First-principles data

revTPSS predicts that cubic intermetallic HfFeIrIn (space group F-43m) has a calculated electronic band gap of 0.00 eV.
HSE06 predicts that chalcopyrite MgSiAs2 ((110) biaxial strain, ε = -1%) has a calculated electronic band gap of 1.77 eV. When unstrained MgSiAs2 (I-42d) is measured, the band gap is 1.83 eV.
LDA+U predicts that beta-ErH2 (space group Fm-3m) ((110) biaxial strain, ε = -1%) has a calculated electronic band gap of 0.00 eV.
HSE06 predicts that tetragonal intermetallic Ti3Ru2Ga (space group P4/mmm) (in the Ti3Fe2Ga lattice) has a calculated electronic band gap of 0.00 eV.